Computed values

## Ni5PdCu2 in I4/mmm
HSE results
computed bandgap energy: 0.00 eV

## ScNi in Pm-3m
r2SCAN-L results
computed bandgap energy: 0.00 eV

## GaB4As4Sb in Imm2, on the lattice of GaB4P4Sb
optPBE-vdW results
remark: doubtful: the gap is so narrow that the bands may be crossed or inverted
computed bandgap energy: 0.04 eV

## Cd3Sn3Se2Te4 in C2/m
optB86b-vdW results
computed bandgap energy: 0.00 eV

## tetragonal scheelite BiVO4 in I41/a, -2% biaxial strain in the (001) plane
GW (G0W0 from PBEsol) results
computed bandgap energy: 3.58 eV

## NaBaBiWO6 in F-43m
DD-PBE0 results
computed bandgap energy: 2.95 eV

## K2ScRuO6 in Amm2, on the lattice of K2TiRuO6
HSE results
computed bandgap energy: 0.00 eV

## Hf2TaAl in P4/mmm
SCAN+rVV10 results
computed bandgap energy: 0.00 eV

## CsLi2RhCl6 in R-3
vdW-DF3-opt2 results
computed bandgap energy: 1.91 eV

## InNiVBr6 in P312
HISS results
remark: not the ground state
computed bandgap energy: 0.00 eV

## SbSeCl in P3m1
HSE03 results
computed bandgap energy: 1.39 eV

## Hg2Cd3S4Se in R3m, +3% biaxial strain in the (0001) plane
HSE results
computed bandgap energy: 0.77 eV

## RbNaMg2Sb2 in P4mm
B1WC results
computed bandgap energy: 1.66 eV

## PtZn2Ga in P4/mmm
r2SCAN+SOC results
computed bandgap energy: 0.00 eV

## Pb2GeSn in Pmm2
HISS results
computed bandgap energy: 0.00 eV

## Sc4TiVNi6 in C2/m, at 15 GPa
HSE results
computed bandgap energy: 0.00 eV

## Lu4SnC2Sb in P-6m2
HSEsol results
computed bandgap energy: 0.00 eV

## SrCdOTe in P63mc, on the lattice of SrZnOTe
HISS results
computed bandgap energy: 2.70 eV

## La2TaNbO8 in Cm
evGW0@r2SCAN results
computed bandgap energy: 4.93 eV

## MgIn2 in R32
HSE results
computed bandgap energy: 0.00 eV

## WTe2 in R3m
HSE results
computed bandgap energy: 1.39 eV
experiment: WTe2 (1T', 6-layer polytype): band gap 0.06 eV (quantum spin Hall monolayer on bilayer graphene/6H-SiC, scanning tunneling spectroscopy)

## CaCdZn2Te4 in R3m
HSE results
computed bandgap energy: 1.66 eV

## Al2SiGeP2 in Cm
DSH+SOC results
computed bandgap energy: 1.49 eV

## Cd2SiO4 in P-3m1, on the lattice of Zn2SiO4
HSE results
computed bandgap energy: 4.00 eV

## TiCu2Pd in P4/mmm
PBEsol+DMFT results
computed bandgap energy: 0.00 eV

## anti-NiAs-type NbN, -1.5% uniaxial strain along [1-100]
MN15-L results
computed bandgap energy: 0.00 eV
experiment: unstrained NbN (Fm-3m): band gap 0 eV (a metal, no gap)

## La4Mg3Ga in R-3m
r²SCAN results
computed bandgap energy: 0.00 eV

## Sc2Hf2O7 in C2/m, on the lattice of In2Hf2O7
HSE results
computed bandgap energy: 6.00 eV

## ZnAlGaSe3Te in P1
rMGGAC results
computed bandgap energy: 2.95 eV

## SrGe2Cl6 in C2/m
r2SCAN+rVV10 results
computed bandgap energy: 3.13 eV

## In2AlGaS4 in C2
HSE results
computed bandgap energy: 0.90 eV

## SnGeBi2Te5 in R3m
LC-ωPBE results
computed bandgap energy: 3.41 eV